Calculated properties

According to GGA-PBE, YScTa2O8 [P2] has an atomic volume of 12.4 Å³/atom.
At the PET-OMat-S (machine-learned potential) level, Au1 Ge1 Lu1 [P6_3mc] shows an atomic volume of 20.3 Å³/atom. In experiments on it, the volume is 19.68 Å³/atom (diffraction).
According to GGA-PBEsol, stannic oxide [P6_3/mmc] has an atomic volume of 28.8 Å³/atom. Experimentally, SnO2 (P42/mnm) has a volume of 11.92 Å³/atom (diffraction).
According to GGA-PBE, Ge1 Mg2 O8 Si1 Zn2 [Cm] has an atomic volume of 11.2 Å³/atom.